First-principles data

According to rSCAN, Kr (space group Fm-3m, No. 225) (at 6 GPa) has a mean electron effective mass of 0.36 electron masses. In the lab, Kr (solid, Fm-3m) at ambient pressure shows an electron mass of 0.5 m_e (from Wannier series of methyl iodide impurity, impurity absorption spectra).
At the HSE06 level, chalcopyrite AgAlS2 (under biaxial strain of -1% in the (100) plane) shows a calculated band gap of 3.2 eV. Measurements on unstrained AgAlS2 (chalcopyrite, I-42d) find a band gap of 3.13 eV.
According to HSE06, the Sr-Cu-Au-In compound Sr2CuAuIn4 (space group Amm2, No. 38) has a formation energy of -0.5 eV per atom.
At the mBJ level, the calcium magnesium arsenide CaMg5As4 (space group P-3m1, No. 164) shows a hole mass (harmonic mean over directions) of 0.312 m_e.
According to vdW-DF2, C2H8INOGe (space group P-1, No. 2) (at 4.5 GPa) has a calculated smallest direct gap of 2.879 eV.
According to RPA@r2SCAN, the Ir-Pt compound Ir2Pt3 (space group R-3m, No. 166) has a formation energy of 0.0 eV per atom.
At the SevenNet-l3i5 (machine-learned potential) level, CO2 (space group Fm-3m, No. 225) shows a volume of 7 Å³ per atom. As measured, CO2 (Pa-3) has a volume of 14.82 Å³/atom (150 K, diffraction).
At the HSE06 level, La2Cr2CSi2 (space group I4/mmm, No. 139) shows a calculated band gap of 0.0 eV.
According to r2SCAN+rVV10, the barium molybdenum oxide BaMoO4 (space group I41/amd, No. 141) has a formation energy of -2.8 eV per atom. Experimentally, BaMoO4 (I41/a) has a formation enthalpy of -1507.5 kJ/mol, or -2.604 eV/atom (298 K).
According to MACE-MPA-0+D3(BJ) (machine-learned potential), Na2MnF4 (space group Fmmm) has a highest zone-centre vibration of the computed cell of 518.1 cm⁻¹.
According to r2SCAN, PbCd2SeTe2 (space group P3m1, No. 156) (at 2 GPa) has a lattice constant a of 4.490 Å, a lattice constant c of 23.86 Å, a density of 6.109 g/cm³ and a mean distance to the nearest neighbour of 2.781 Å.
According to r2SCAN+D3(BJ), Al2SeS (space group P21/m) (on the lattice of Ga2SeS) has a mean distance to the nearest neighbour of 2.347 Å and a mean distance from the Al site to its 4 nearest neighbours of 2.423 Å.
According to r2SCAN, the scandium sulfide Sc6S (space group P-31m, No. 162) has a density of states within about 0.2 eV of the Fermi level of 1.221 states/eV per atom.
According to r2SCAN+rVV10, the zirconium palladium silicide Zr3Pd4Si4 (space group Immm, No. 71) has a volume of 16 Å³ per atom.
At the rSCAN level, Ba2SbBr (space group R-3m, No. 166) (fixed Ba2BiBr cell) shows a calculated band gap of 1.3 eV.
According to BEEF-vdW, Ni3Co2 (space group Cmmm) has a net magnetic moment of 1.1 μB per atom.
According to optPBE-vdW, the lead arsenide PbAs (space group P63/mmc, No. 194) has a density of states within about 0.2 eV of the Fermi level of 0.533 states/eV per atom, a mean Fermi velocity of 5.684 10⁵ m/s and an energy relative to the C2/m structure of 53.84 meV/atom.
According to HSE06, AcOH (space group R-3m, No. 166) has a calculated band gap of 4.4 eV.
At the BEEF-vdW level, Y4Si5Ge (space group C2/m, No. 12) shows a density of states within about 0.2 eV of the Fermi level of 0.281 states/eV per atom.
At the LDA level, Sr2CuO2Cl2 (space group I4/mmm, No. 139) shows a density of states within about 0.2 eV of the Fermi level of 0.125 states/eV per atom.
According to r2SCAN, Ga4AlN2As3 (space group R3m, No. 160) (ε_[1-100] = -1%, uniaxial) has a density of states within about 0.2 eV of the Fermi level of 0.060 states/eV per atom, an energy relative to the unstrained cell of 0.578 meV/atom and a uniaxial stress, positive in tension of -1.117 GPa.
According to r2SCAN+D3(BJ), C8H32N4O16P4 (space group I-4) (at 1 GPa) has a lowest optical phonon at the zone centre (negative if imaginary) of 51.50 cm⁻¹.
At the HSE06 level, Zr3TiHf2Ge4 (space group Amm2) shows a formation energy of -0.8 eV per atom.
At the PBEsol level, the magnesium titanium oxide Mg2TiO4 (space group I-42d, No. 122) shows a volume of 13 Å³ per atom.